With HSE06, we obtain for Li5GaO4 (P2/m) a volume per atom of 8.1 Å^3/atom. Experiment gives Li5GaO4 (Pbca) a volume of 9.60 Å³/atom (diffraction). Calculations on 15R-ZnS with r²SCAN yield a frequency of the lowest Γ-point optical mode (negative values denote imaginary frequencies) of 49.55 cm-1, a mean phonon thermal conductivity κph at a temperature of 300 K of 32.51 W m-1 K-1, a κph(300 K) perpendicular to the c axis of 33.11 W m-1 K-1 and a κl,avg (300 K, no isotope scattering) of 35.95 W m-1 K-1. Experiment gives ZnS (cubic, F-43m) a thermal conductivity of 26.6 W/(m K) (single crystal, 298 K). Experiment gives ZnS (wurtzite, P63mc) a thermal conductivity of 27 W/(m K) (in the basal plane). With LDA, we obtain for Pb4CdS5 (R-3m) (remark: doubtful: it includes the strain energy of another functional's geometry) a formation energy from the elements of -0.60 eV/atom. Calculations on TlAlPAs (R3m, No. 160) with LDA yield a formation energy from the elements of -0.16 eV/atom. Calculations on Y2Ir2In (Immm, No. 71) with LDA yield a formation energy from the elements of -0.76 eV/atom. Calculations on LaSc3O6 (R-3, No. 148) with PBEsol (remark: doubtful) yield a directionally averaged hole effective mass (harmonic mean) of 2.095 m_e. With PET-MAD-S 1.6 (machine-learned potential), we obtain for NaMg2AlSe4 (I-42m) a frequency of the lowest Γ-point optical mode (negative values denote imaginary frequencies) of 70.81 cm-1, a mean phonon thermal conductivity κph at a temperature of 300 K of 5.305 W m-1 K-1, a κph(300 K) perpendicular to the c axis of 5.330 W m-1 K-1, a κph ∥ c at 300 K of 5.256 W m-1 K-1 and a κl,avg (300 K, no isotope scattering) of 5.453 W m-1 K-1. With WC, we obtain for BaSr3H6Br2 (Cm, No. 8) (remark: doubtful: it includes the strain energy of another functional's geometry) an energy of mixing ΔE_mix (reference states: Ba2H3Br and Sr2H3Br, both in space group P-3m1) of 6.342 meV per atom. With r²SCAN, we obtain for YScPd2 (Fm-3m, No. 225) a D_calc of 7.312 g/cm³, a nearest-neighbor distance averaged over all atoms of 2.946 Å, a lattice constant a of 6.804 Å and a Pd-site bond length averaged over the 8 nearest neighbours of 2.946 Å. Calculations on CuAgZnSnS4 (I-4) with HSE06 yield a D_calc of 4.631 g/cm³, a nearest-neighbor distance averaged over all atoms of 2.385 Å, a lattice constant a of 5.591 Å, a unit-cell edge length c of 11.10 Å, an average nearest-neighbor distance around Cu (CN = 4) of 2.357 Å and an average nearest-neighbor distance around Ag (CN = 4) of 2.539 Å. With PBEsol+DMFT, we obtain for Mg2Rh2P (P4/mbm, No. 127) a largest local d moment surviving at long times in the paramagnet of 0.045 μ_B, a largest instantaneous d-shell magnetic moment of 1.068 μ_B and a quasiparticle mass enhancement of 1.062. Calculations on ScGa2AlN4 (Amm2) (+0.75% uniaxial strain along [100]) with DD-RSH-CAM yield a calculated energy gap of 3.95 eV. Calculations on LiNbO2 (P63/mmc) (+2% uniaxial strain along [11-20]) with HSE06 yield a calculated minimum vertical band gap of 2.169 eV. Calculations on Ca2ZnY (P4mm, No. 99) with TPSS yield a density of states N(E) averaged over approximately EF ± 0.2 eV of 1.179 states/eV per atom and a Fermi-surface average of vF of 1.953 10⁵ m/s. Calculations on MgGa2SnN4 (I-42m, No. 121) with evGW0@r2SCAN yield a calculated energy gap of 2.57 eV. With HSE06+D3, we obtain for Ar (Pm-3n, No. 223) a D_calc of 1.466 g/cm³. Experimentally, Ar (solid, Fm-3m) has a density of 1.622 g/cm³ (solid at melting point). Calculations on Ta2Se3 (P2_1/m, No. 11) (ε_biax = -2.4% in the (100) plane) with r2SCAN+SOC yield a density of states N(E) averaged over approximately EF ± 0.2 eV of 0.335 states/eV per atom. With LDA, we obtain for RbLiTe (P4/nmm, No. 129) (remark: doubtful: it includes the strain energy of another functional's geometry) a formation energy from the elements of -1.16 eV/atom. With HSE06, we obtain for CaCuMnGe2 (I-4m2) a calculated energy gap of 0.00 eV. Calculations on chalcopyrite CuBSe2 (under uniaxial strain of +1.5% in the [110] direction) with RS-DDH yield a calculated energy gap of 2.22 eV. With LAK, we obtain for Mo3Cr5 (P4/mmm, No. 123) (remark: doubtful: it includes the strain energy of another functional's geometry) a formation energy from the elements of 0.46 eV/atom. With optB88-vdW, we obtain for Sn5GeSe6 (C2/m, No. 12) a calculated energy gap of 0.00 eV. With PET-OMat-S (machine-learned potential), we obtain for SbRuF6 (R-3) (remark: without LO-TO splitting) a highest optical phonon frequency at Γ of 535 cm-1. With PBEsol, we obtain for Ba2TcH7 (Cm, No. 8) a calculated minimum vertical band gap of 1.644 eV.